CaAu$_{2}$Si in No. 63
functional: r²SCAN
volume per atom: 20.9 A^3/atom

Ag$_{2}$Cr$_{3}$TaS$_{8}$ in No. 166
functional: r²SCAN
volume per atom: 19.3 A^3/atom

Sr$_{2}$Hf$_{3}$S$_{8}$ in No. 12
functional: r²SCAN
volume per atom: 25.6 A^3/atom

Cs$_{3}$SrCu$_{4}$(SO$_{4}$)$_{8}$ in No. 1
functional: r2SCAN+U
volume per atom: 14.4 A^3/atom

YbAuSn in P-6m2
functional: r2SCAN+rVV10
volume per atom: 22.8 A^3/atom
experimental value: YbAuSn (Imm2): volume 23.23 Å³/atom (diffraction)

ScPt12B6 in Cmc21
functional: r²SCAN
volume per atom: 13.6 A^3/atom

Ge$_{2}$VO$_{6}$ in No. 136
functional: r2SCAN+U
volume per atom: 9.5 A^3/atom

In4AsSe3 in I4/mmm
functional: r2SCAN+rVV10
volume per atom: 24.0 A^3/atom

Cd$_{4}$ZnS$_{5}$ in No. 160
functional: r2SCAN+rVV10
volume per atom: 23.8 A^3/atom

Zr$_{2}$Zn$_{2}$Al in No. 65
functional: r²SCAN
volume per atom: 17.8 A^3/atom

Pb$_{7}$Ti$_{9}$O$_{32}$ in No. 42, no spin
functional: HSE06
volume per atom: 11.8 A^3/atom

Al$_{10}$Ge$_{2}$O$_{19}$ in No. 6
functional: r²SCAN
volume per atom: 11.4 A^3/atom

Mg$_{8}$Cd$_{15}$GeS$_{24}$ in No. 1
functional: r2SCANh
volume per atom: 24.4 A^3/atom

Ba2GeSe in C2/m
functional: r²SCAN
volume per atom: 36.9 A^3/atom

Zr3TaN4 in R-3m
functional: r²SCAN
volume per atom: 11.7 A^3/atom

Mg3ZnGa8Sn4N16 in I-4m2
functional: r2SCANh
volume per atom: 12.4 A^3/atom